{"formula": "TiO₂ (titanium(IV) oxide)", "sg": "P3₁21", "xc": "GFN1-xTB (tight binding)", "bulk modulus [GPa]": 59, "experimental value": "TiO2 (phase not stated): bulk modulus 214 GPa"}
{"formula": "GeSi₇", "sg": "Pm", "case": "constrained to the PbSi₇ lattice", "xc": "PBEsol", "shear modulus (Hill average) [GPa]": 56.37, "Young's modulus (Hill average) [GPa]": 130.8, "Poisson's ratio (Hill average)": 0.161, "longitudinal speed of sound in a polycrystal [km/s]": 7.389, "transverse speed of sound in a polycrystal [km/s]": 4.699}
{"formula": "MgCd3Te4", "sg": "Cm", "case": "-1.2% biaxial strain in the (010) plane", "xc": "HSE06@PBE", "computed smallest direct gap [eV]": 1.894}
{"formula": "Sr₄GeBr₄", "sg": "P4̄3m", "case": "constrained to the Ca₄GeBr₄ lattice", "xc": "PBEsol", "remark": "without LO-TO splitting", "top optical phonon [cm⁻¹]": 202}
{"formula": "BiSbS₃", "sg": "R3m", "xc": "B3PW91", "computed smallest direct gap [eV]": 1.204}
{"formula": "Ga₃As₂Sb", "sg": "P3m1", "xc": "PET-MAD-S 1.6 (machine-learned potential)", "volume [Å³ per atom]": 24.8}
{"formula": "AlIn3PAs3", "sg": "Pm", "case": "at 6 GPa", "xc": "PBE", "remark": "doubtful", "hole mass (harmonic mean over directions) [m_e]": 0.126}
{"formula": "PbSe (lead monoselenide)", "sg": "Fm3̄m", "case": "constrained to the SnSe lattice", "xc": "LDA", "shear modulus (Hill average) [GPa]": 38.57, "Young's modulus (Hill average) [GPa]": 98.65, "elastic constant C11 [GPa]": 194.0, "elastic constant C12 [GPa]": 14.48, "elastic constant C44 [GPa]": 20.12, "Poisson's ratio (Hill average)": 0.279, "experimental value": "unstrained PbSe (Fm-3m): shear modulus 26.2 GPa (isotropic average of measured elastic constants), Young's modulus 64.8 GPa; unstrained PbSe (cubic, Fm-3m): C44 15.53 GPa (single crystal, 298 K); unstrained PbSe (rock salt, Fm-3m): C11 123.7 GPa (298 K), C12 19.7 GPa (77.4 K), Poisson's ratio 0.29 (ultrasonic sound velocity)"}